Calculated properties

formula & space group & system & functional & volume per atom [Å^3/atom] & measured \\
\hline
PdNi5Te6Se2 & R3m & +1% biaxial strain in the (0001) plane & GGA-PBEsol & 20.7 & - \\
elemental sulfur & P3121 & - & r²SCAN & 27.3 & S (Fddd): volume = 26.15 Å³/atom (293 K, diffraction) \\
CsAlS2 & Immm & at 8 GPa & GGA-PBEsol & 23.1 & - \\
Co3Ga & Pm-3m & -1% biaxial strain in the (001) plane & OFR2 & 11.0 & - \\
ScAgSe2 & P3m1 & - & r²SCAN & 23.8 & - \\
hexagonal zirconium(II) oxide & - & at 10 GPa & CHGNet 0.3.0 (machine-learned potential) & 12.4 & ZrO (Fm-3m) at ambient pressure: volume = 12.33 Å³/atom (diffraction) \\
SrAg4Ge3 & P4/mmm & - & r²SCAN+D3(BJ) & 20.3 & - \\
Co4AgCu & Amm2 & - & EAM (force field) & 12.4 & - \\
Ca2LaPt2PdGa3 & Amm2 & - & PET-OMat-S (machine-learned potential) & 21.1 & - \\
Hf3Si & I-4 & - & r²SCAN & 19.8 & - \\
ScTaCoSi2 & C2/m & at 8 GPa & SevenNet-l3i5 (machine-learned potential) & 14.3 & - \\
FeCo2InN & P4/mmm & - & GGA-PBEsol & 11.0 & - \\